1. CaCd (Pm-3m, No. 221), same cell size and shape as SrCd: DFT-PBE elastic constant C44 15.52 GPa, Drude plasma energy (mean over directions) 5.645 eV, resistivity times mean free path, ρλ (mean over directions) 12.13 10⁻¹⁶ Ω m², Poisson's ratio (Hill average) 0.154, longitudinal speed of sound in a polycrystal 2.845 km/s, transverse speed of sound in a polycrystal 1.820 km/s
2. cubic zinc telluride, 0.5 GPa: GLLB-SC electron effective mass 0.10 electron masses; vs measured: ZnTe (F-43m) at ambient pressure: electron mass 0.124 m_e (conduction band edge)
3. rock-salt hafnium carbide: DFT-r2SCAN density of states within about 0.2 eV of the Fermi level 0.120 states/eV per atom, Drude plasma energy (mean over directions) 3.672 eV, resistivity times mean free path, ρλ (mean over directions) 27.96 10⁻¹⁶ Ω m²
4. NiRuAl2 (Fm-3m): DFT-PBEsol volume 12.5 Å³ per atom
5. CaMg2As2 (P-3m1, No. 164): DFT-PBEsol electron effective mass 0.36 electron masses
6. Ta3WC2 (P3m1, No. 156): RPBE volume 13.8 Å³ per atom
7. zinc-blende aluminum phosphide (F-43m, No. 216), 3 GPa: PBE0 theoretical band gap 2.94 eV; vs measured: AlP (zincblende, F-43m) at ambient pressure: band gap 2.42 eV (300 K, indirect)
8. CsAu (Pm-3m), +1.2% biaxial strain in the (110) plane: DFT-PBEsol (remark: doubtful) electron effective mass 0.22 electron masses
9. wurtzite aluminum nitride (P63mc, No. 186), uniaxial [1-100] strain of -3%: HSE06@PBE theoretical smallest direct gap 5.711 eV; vs measured: unstrained AlN (2H, P63mc): band gap 6.2 eV (direct)
10. MgZn2O3 (P3m1), +1.5% uniaxial strain along [0001]: DFT-PBEsol bulk modulus 133 GPa
11. TaNb2CN2 (P3m1, No. 156): DFT-r2SCAN formation energy -1.01 eV per atom
12. α-lithium gallate (R-3m, No. 166), same cell size and shape as LiRhO2: PW91 theoretical smallest direct gap 2.906 eV; vs measured: unstrained LiGaO2 (Pna21): band gap 5.6 eV (powder, optical band gap)
13. TaVN2 (P-6m2, No. 187), same cell size and shape as TaNbN2: DFT (LDA) (remark: doubtful) density of states within about 0.2 eV of the Fermi level 0.091 states/eV per atom
14. BaZn (R-3m, No. 166): PET-OMAD-S (machine-learned potential) shear modulus (Hill average) 15.44 GPa, Young's modulus (Hill average) 37.94 GPa, elastic constant C11 45.35 GPa, elastic constant C12 13.21 GPa, elastic constant C13 11.27 GPa, elastic constant C33 47.31 GPa
15. Ni3Pd (P63/mmc, No. 194): DFT-PBEsol formation energy 0.06 eV per atom
16. half-Heusler lithium zinc nitride, 5 GPa: GW (G0W0@PBEsol) theoretical smallest direct gap 1.756 eV; vs measured: LiZnN (F-43m) at ambient pressure: band gap 1.91 eV (at an unstated temperature)